First-principles data

formula & symmetry & system & functional & remark & result & observed \\
\hline
Al₂Zn₂Ba & P4/mmm & - & DFT-r2SCAN & - & formation energy from the elements -0.24 eV per atom & - \\
SnPd₅Y & P4/mmm & - & DFT-r2SCAN & - & phonon-limited basal-plane resistivity at 300 K 7.026 uOhm cm; phonon-limited electrical resistivity ρc at 300 K 8.050 uOhm cm; electron-phonon coupling parameter 0.099; mean free path of electrons at 300 K 36.02 nm & - \\
Mg2Ge2P3Bi & C2 & - & DFT-r2SCAN & - & hole conductivity effective mass (directional harmonic mean) 0.238 mₑ; highest phonon frequency at q = 0 for the cell used in the calculation 371.8 cm⁻¹ & - \\
ordered Mg₀.₂Cd₀.₈Se & R3m & - & AM05 & - & hole conductivity effective mass (directional harmonic mean) 0.240 mₑ & - \\
AlGaPBi & Cc & - & PBEsol+D3(BJ) & - & atomic volume 24.7 A^3/atom & - \\
KSbTe₂ & P4mm & - & sX-LDA & - & theoretical Eg^dir 0.327 eV & - \\
B₇NP₆ & R3 & - & DFT-r2SCAN & - & atomic volume 10.7 A^3/atom & - \\
beta-oxalic acid (C₂H₂O₄) & - & pressure: 2 GPa & r2SCAN+D3(BJ) & - & longest O–neighbour distance in the first coordination sphere 1.222 Å; (V − V0)/V0 -7.809 % & - \\
HfCs₂F₆ & P3̄m1 & - & revPBE0+SOC & - & atomic volume 22.1 A^3/atom & volume = 19.65 Å³/atom (diffraction) \\
InMgBr₂Cl & P4/mmm & +3% uniaxial deformation along [110], cell otherwise fixed & DFT-HSE06 & - & theoretical band-gap energy 3.59 eV & - \\
AlMn₂B₂ MAB phase & - & uniaxially strained by -1% along [100] & DFT-PBEsol & - & minimum optical phonon frequency ω_min at the Γ point (imaginary modes negative) 214.4 cm⁻¹ & - \\
NiIrW₂ & P4/mmm & - & DFT-PBEsol & - & minimum optical phonon frequency ω_min at the Γ point (imaginary modes negative) 121.9 cm⁻¹; phonon-limited basal-plane resistivity at 300 K 10.06 uOhm cm; phonon-limited electrical resistivity ρc at 300 K 18.86 uOhm cm; electron-phonon coupling parameter 0.328; mean free path of electrons at 300 K 10.01 nm & - \\
In₂Au₃Mg & P3̄m1 & - & DFT-PBEsol & doubtful: it relaxed to a cell whose proportions differ from the given one's by over 8% & B0 90 GPa & - \\
Al₃Ir₅ & Cmmm & - & MN12-SX & - & theoretical band-gap energy 0.00 eV & - \\
PbSrP & P4/nmm & - & MACE-MPA-0 (machine-learned potential) & - & atomic volume 30.9 A^3/atom & - \\
LaSb₂B₂N & I4/mmm & - & DFT-PBEsol & - & product of resistivity and electron mean free path along the c direction 47.92 10⁻¹⁶ Ω m² & - \\
Heusler FeCo2In & Fm-3m & - & DFT-PBEsol & without LO-TO splitting & highest phonon wavenumber at q = 0 (without LO–TO splitting) 246 cm⁻¹ & - \\
ZrNi2Si2 & I4/mmm & - & DFT-PBEsol & - & electronic DOS in a window of about ±0.2 eV centered on the Fermi energy 0.591 states/eV per atom; polarization-averaged intraband plasma energy 5.246 eV; Drude ħω_p (ab-plane component) 4.603 eV; c-axis unscreened plasma energy 6.340 eV; ρ0λ averaged over transport directions 9.526 10⁻¹⁶ Ω m²; resistivity–mean free path product in the basal plane 11.46 10⁻¹⁶ Ω m² & - \\
RuAl₂ & Pmmm & - & BEEF-vdW & - & electronic DOS in a window of about ±0.2 eV centered on the Fermi energy 0.200 states/eV per atom & - \\
Ga₂AgZr & P4/mmm & +3% (001) biaxial strain & sX-LDA & - & theoretical band-gap energy 0.00 eV & - \\
Sr₂AsCl & R3̄m & - & vdW-DF2 & - & atomic volume 33.1 A^3/atom & - \\
CdNaCsS₂ & P3m1 & - & WC & - & hole conductivity effective mass (directional harmonic mean) 0.847 mₑ & - \\
ordered YAl₀.₇₅Ga₀.₂₅O₃ & P1̄ & - & DFT-PBEsol & - & minimum optical phonon frequency ω_min at the Γ point (imaginary modes negative) 123.5 cm⁻¹ & - \\
BiCa₄S₂I & I4/mmm & - & HLE16 & - & hole conductivity effective mass (directional harmonic mean) 0.509 mₑ & - \\